DFT results

Formula, Symmetry, Case, Method, Remark, Calculated band gap [eV], lab value
C7 Si6 Sn1, No. 119, -, rev-vdW-DF2, -, 1.1, -
As1 Mo1 P3 Ta3, No. 38, -, WC, -, 0.0, -
Al7 As1 In1 N5 P2, No. 6, "uniaxially strained by +2% along [010], zero transverse strain", sX-LDA, doubtful: the gap is so narrow that the bands may be crossed or inverted, 0.1, -
C2 N1 Ti3, No. 164, -, r2SCAN+SOC, -, 0.0, -
H1 Na1 Se1 Zn1, No. 166, biaxially strained by +1.5% in the (11-20) plane, vdW-DF3-opt2, -, 2.0, -
Mg1 Pd1 Pt4 Sb1, No. 123, -, HSE12+SOC, -, 0.0, -
In1 S1, No. 58, biaxially strained by -1.5% in the (010) plane, DFT-PBEsol, doubtful: it relaxed to a cell whose proportions differ from the given one's by over 8%, 0.6, "unstrained In1 S1 (orthorhombic, Pnnm): band gap = 1.9 eV"
Nb1 Ta4 W1, No. 12, -, hybrid DFT (HSE06), -, 0.0, -
As1 Ca4 Cl1 S1 Se1, No. 119, -0.5% [100] uniaxial strain, hybrid DFT (HSE06), -, 2.2, -
Br1 Cl3 K1 Na2 Tl1, No. 6, "(001) biaxial strain, ε_∥ = +3%, ε_⊥ = 0", DFT (r2SCAN), -, 4.1, -
BaS3, Aea2, -, DD-PBE0+SOC, -, 2.6, "BaS3 (P-421m): band gap = 2.6 eV (film, 295 K, optical transmission)"
Ta1 W3, No. 71, "(001) biaxial strain, ε_∥ = +2%, ε_⊥ = 0", HISS, -, 0.0, -